Calculated properties

Compound; Space group; System; Functional; Remark; Result; expt.
ZrCoGe; Pnma, orthorhombic; ε_[010] = -2%, uniaxial; DFT-r2SCAN; -; "longest Zr bond length in the first coordination shell 3.470 Å; mean ε_trans 0.656 %"; -
Co₃Ga₂Al; I4/mmm, tetragonal; ordered I4/mmm structure with 56% unlike-atom pairs; WC; doubtful: it includes the strain energy of another functional's geometry; energy relative to the P4/mmm ordering 0.332 meV per atom; -
Li₅HF₄; R3̄m, rhombohedral; -; PET-MAD-S 1.6+D3(BJ) (machine-learned potential); without LO-TO splitting; highest Γ-point phonon frequency 1112 cm⁻¹; -
Y2ZnIn; P4/mmm; -; MS2; -; "average DOS within approximately ±0.2 eV of the Fermi level 0.696 states/eV per atom; average Fermi velocity 3.498 10⁵ m/s"; -
ordered Hf₀.₇₅Ti₀.₂₅Fe₂; R3m, rhombohedral; -; DFT-PBEsol; doubtful; "elastic stiffness constant C13 117.2 GPa; elastic stiffness constant C33 319.1 GPa; elastic stiffness constant C44 78.56 GPa; largest atomic spin magnetic moment 1.750 Bohr magnetons; ν (Hill average) 0.299; speed of sound (longitudinal, polycrystalline) 5.275 km s⁻¹"; -
V₇Rh; Im3̄m, cubic; -; DFT-HSE06; -; atomic volume 13 A^3/atom; -
Al₇N₃P₃As; Imm2, orthorhombic; -; DFT-HSE06; -; calculated minimum direct band gap 1.058 eV; -
Ti₃RuZn₂; P4/mmm, tetragonal; ε_[001] = +2%, uniaxial; MACE-MPA-0 (machine-learned potential); -; "strain energy per atom 1.922 meV per atom; uniaxial stress (tension positive) 1.959 GPa"; -
NpN; P63mc; -; DFT-r2SCAN; doubtful; bulk modulus 118 GPa; -
V₂Pd; Cmcm, orthorhombic; -; DFT-PBEsol; -; formation energy per atom -0.1 eV per atom; -
CO₂ phase III; Cmce, orthorhombic; pressure: 6 GPa; rVV10; -; atomic volume 11 A^3/atom; CO2 (Pa-3) at ambient pressure: volume 14.82 Å³/atom (150 K, diffraction)
CaBi₂TiO₆; R3, rhombohedral; pressure: 8 GPa; DFT-r2SCAN; doubtful; harmonic average of the effective mass of holes over crystal directions 1.831 m_e; -
ScSb3Se4TeS; Pm; at 3 GPa; r2SCAN0; -; calculated minimum direct band gap 1.444 eV; -
SrHOF; P6₃mc, hexagonal; shear strain of +3% between the [11̄00] and [112̄0] directions; DFT-HSE06; doubtful; harmonic average of the effective mass of holes over crystal directions 7.652 m_e; -
Cu2InGaO4; R-3m; -; DFT-PBEsol; doubtful; harmonic average of the effective mass of holes over crystal directions 2.644 m_e; -
CrBiSe₂; R3̄m, rhombohedral; keeping the CrBiS₂ lattice; DFT-HSE06; -; calculated Eg 0.0 eV; -